Simulation summary

We ran PBEsol on the (101) facet of PaBr4 (protactinium tetrabromide) (space group I4_1/amd) (5.9 Å film) and found that its largest local magnetic moment (spin contribution) is 0.880 Bohr magnetons.
When a neutral bromine vacancy defect (Vac_Br) in CsKBrI (space group Pmm2) (under +1% of biaxial strain in the (100) plane (on the ordered crystal's own axes), 32-atom cell) is calculated with r2SCAN, the largest local magnetic moment (spin contribution) is 0.012 Bohr magnetons.
When DyNiSb (dysprosium nickel antimonide) (space group F-43m) is calculated with PBEsol, the largest local magnetic moment (spin contribution) is 4.800 Bohr magnetons.
When an isolated sheet of CdCl2-type nickel(II) chloride (2 layers) is calculated with LDA, the largest local magnetic moment (spin contribution) is 1.416 Bohr magnetons.
When an antimony substitutional on selenium (Sb_Se) (4-fold site) in K4SrSe2F2 (space group P4/mmm) (12.5% Sb) is calculated with PBE+D3(BJ) (remark: doubtful), the largest local magnetic moment (spin contribution) is 0.278 Bohr magnetons.
When the Al-Mn-Cu compound Al2MnCu (space group P4/mmm) is calculated with PBEsol, the largest local magnetic moment (spin contribution) is 2.054 Bohr magnetons.
When MoCoSi (space group F-43m) is calculated with revPBE, the largest local magnetic moment (spin contribution) is 0.091 Bohr magnetons.
When VOCl (vanadium(III) oxide chloride) (space group Pmmn) (under +1.5% of biaxial strain in the (001) plane) is calculated with r²SCAN+D3(BJ), the largest local magnetic moment (spin contribution) is 1.543 Bohr magnetons. Measurements on VOCl (Pmmn) find an ordered moment of 1.3 μB (for V, roughly, at 2 K, by neutron diffraction, on a powder).
We ran PBEsol on neutral interstitial oxygen (O_i) in Na2CuF4 (sodium copper fluoride) (space group P2_1/c) (28-atom cell) and found that its largest local magnetic moment (spin contribution) is 0.823 Bohr magnetons.
When HfTi2VO8 (hafnium titanium vanadium oxide) (space group P-1) is calculated with r2SCAN, the largest local magnetic moment (spin contribution) is 0.966 Bohr magnetons.
We ran PBE on Li8SbAsV2O12 (space group C2) (remark: not the ground state) and found that its largest local magnetic moment (spin contribution) is 1.375 Bohr magnetons.
We ran r²SCAN+D3(BJ)-ATM on Mg12Zn12S11ClSe12 (space group P3m1) (remark: doubtful: the moment doesn't fit the electron count, so bands are partly filled on this k-mesh) and found that its largest local magnetic moment (spin contribution) is 0.020 Bohr magnetons.
We ran PBE on a neutral Zn vacancy in Zn2Cd3S4Te (space group I-4m2) (30-atom cell) and found that its largest local magnetic moment (spin contribution) is 0.000 Bohr magnetons.
We ran PBE+D3(BJ) on neutral interstitial chlorine (Cl_i) in beta-titanium(III) chloride (24-atom cell) and found that its largest local magnetic moment (spin contribution) is 0.000 Bohr magnetons.
We ran PBE+D3(BJ) on a zinc substitutional on gold (Zn_Au) in AuBr (gold monobromide) (space group P4_2/ncm) (1 in 16) and found that its largest local magnetic moment (spin contribution) is 0.191 Bohr magnetons.
When Cr2O3 (space group R-3c) is calculated with PBE+U, the largest local magnetic moment (spin contribution) is 2.880 Bohr magnetons. Experimentally, it has an ordered moment of 2.8 μB (corundum, for Cr, neutron diffraction).
When a MnZnOTe(11-20) slab (space group P3m1) (3.9 Å film) is calculated with PBE, the largest local magnetic moment (spin contribution) is 4.343 Bohr magnetons.
When an iron substitutional on silicon (Fe_Si) (site 1 of 2) in LuSi2NbO8 (space group I-4m2) (1 in 6) is calculated with PBEsol, the largest local magnetic moment (spin contribution) is 1.553 Bohr magnetons.
When neutral thorium on the sodium site (Th_Na) in Na2ThF6 (sodium thorium fluoride) (space group P-62m) (27-atom cell) is calculated with r2SCAN (remark: doubtful), the largest local magnetic moment (spin contribution) is 0.500 Bohr magnetons.
When As substituting for Se (site 3 of 4) in MgZn4SSe4 (space group Cm) (1 in 12) is calculated with PBE, the largest local magnetic moment (spin contribution) is 0.262 Bohr magnetons.
When MoWP2O10 (space group P4mm) is calculated with r2SCAN, the largest local magnetic moment (spin contribution) is 1.341 Bohr magnetons and the mixing enthalpy with respect to P4/n MoPO5 and P4/n WPO5 is 3.329 meV per atom.
When a sheet of MnCl3 (space group P3212) (2 layers) is calculated with LDA (remark: not the ground state), the largest local magnetic moment (spin contribution) is 3.946 Bohr magnetons.
When the Be-Fe-Co compound BeFeCo2 (space group Fm-3m) is calculated with rev-vdW-DF2, the largest local magnetic moment (spin contribution) is 2.393 Bohr magnetons.
We ran HSE06 on TiV3O8 (titanium vanadium oxide) (space group Cmmm) and found that its largest local magnetic moment (spin contribution) is 0.837 Bohr magnetons.
When β-manganese pyrovanadate is calculated with LDA (remark: not the ground state), the largest local magnetic moment (spin contribution) is 4.501 Bohr magnetons. Measurements on Mn2V2O7 (alpha, triclinic, P-1) find an ordered moment of 5.19 μB (single crystal, for Mn, 4 K, single-crystal neutron diffraction refinement).
We ran WC on BiSbScFeO6 (space group R3) and found that its largest local magnetic moment (spin contribution) is 3.649 Bohr magnetons.
We ran revPBE on an isolated sheet of CrI3 (chromium(III) iodide) and found that its largest local magnetic moment (spin contribution) is 3.414 Bohr magnetons.
We ran PBE on a gallium substitutional on mercury (Ga_Hg) in a sheet of HgSO4 (mercuric sulfate) (1 in 4) (remark: doubtful) and found that its largest local magnetic moment (spin contribution) is 0.460 Bohr magnetons.
We ran PBE on a nitrogen substitutional on oxygen (N_O) (site 2 of 4) in CdZnW2O8 (cadmium zinc tungsten oxide) (space group P2) (6.25% N) (remark: doubtful) and found that its largest local magnetic moment (spin contribution) is 0.503 Bohr magnetons.
When SmO (space group Fm-3m) is calculated with LDA, the largest local magnetic moment (spin contribution) is 6.061 Bohr magnetons.
We ran r2SCAN on α-titanium tribromide and found that its largest local magnetic moment (spin contribution) is 0.848 Bohr magnetons.
We ran r2SCAN on a nitrogen substitutional on oxygen (N_O) (next to 2 Al and 2 Hf) in Al4HfTiO10 (aluminum hafnium titanium oxide) (space group Amm2) (10% N) (remark: doubtful: two programs disagree under PBEsol) and found that its largest local magnetic moment (spin contribution) is 0.527 Bohr magnetons.